{"formula": "BiSbO4", "sg": "Cmmm", "case": "-0.8% biaxial strain in the (001) plane", "xc": "PBEsol", "cell volume per atom [Å3/atom]": 14, "experiment": "unstrained BiSbO4 (C2/c): volume 12.86 Å³/atom (293 K, diffraction)"}
{"formula": "PtCoNi2Si8", "sg": "P4mm", "xc": "PET-OMat-S (machine-learned potential)", "single-crystal elastic constant C44 [GPa]": 44.02, "ν_VRH": 0.372, "longitudinal wave velocity of the polycrystalline aggregate [km s⁻¹]": 5.827, "transverse wave speed cT in a polycrystalline solid [km s⁻¹]": 2.633, "θD from elastic constants [K]": 367.9}
{"formula": "alpha-V2O5", "sg": "Pmmn", "case": "+1% biaxial strain in the (100) plane", "xc": "RPBE", "calculated bandgap energy [eV]": 1.9, "experiment": "unstrained V2O5 (orthorhombic layered (Pmmn)): optical gap 2.38 eV (optical reflectance)"}
{"formula": "ordered AlSe0.5S0.5", "sg": "R3m", "xc": "LDA", "orientationally averaged effective hole mass (harmonic average) [m₀]": 0.459, "Hill shear modulus [GPa]": 19.84, "VRH Young's modulus [GPa]": 49.78, "single-crystal elastic constant C11 [GPa]": 109.0, "single-crystal elastic constant C12 [GPa]": 28.17}
{"formula": "cubic diamond (carbon)", "xc": "r²SCAN", "cell volume per atom [Å3/atom]": 6, "experiment": "volume 5.67 Å³/atom (283 K, diffraction)"}
{"formula": "AsIn2Mg4Sb", "sg": "P4/mmm", "xc": "PBE", "remark": "doubtful: it includes the strain energy of another functional's geometry", "formation energy per atom [eV per atom]": -0.1}
{"formula": "F14GeSiTl6", "sg": "Cmmm", "case": "at 3 GPa", "xc": "revPBE", "electron band mass [m₀]": 0.48}
{"formula": "K2Te3", "sg": "Pnma", "case": "+3.6% shear strain between [010] and [001]", "xc": "PBEsol", "calculated bandgap energy [eV]": 0.6}
{"formula": "Hf2O9SnSr3", "sg": "P-3m1", "xc": "WC", "orientationally averaged effective hole mass (harmonic average) [m₀]": 1.176}
{"formula": "AsBInP", "sg": "R3m", "xc": "PBEsol", "softest optical mode frequency at q = 0 (negative if unstable) [1/cm]": 69.06}
{"formula": "ordered Sn0.5Ge0.5As", "sg": "I-42d", "xc": "PBEsol", "cell volume per atom [Å3/atom]": 24}
{"formula": "anatase-type ZrO2", "sg": "I41/amd", "xc": "PBEsol", "cell parameter a [angstrom]": 4.001, "lattice parameter c [angstrom]": 10.66, "mass density [g/cm^3]": 4.796, "mean NN distance [angstrom]": 2.067, "d_min(O–first shell) [angstrom]": 2.067, "longest O bond length in the first coordination shell [angstrom]": 2.146, "experiment": "ZrO2 (monoclinic baddeleyite, P21/c): density 5850 kg/m³ (298 K)"}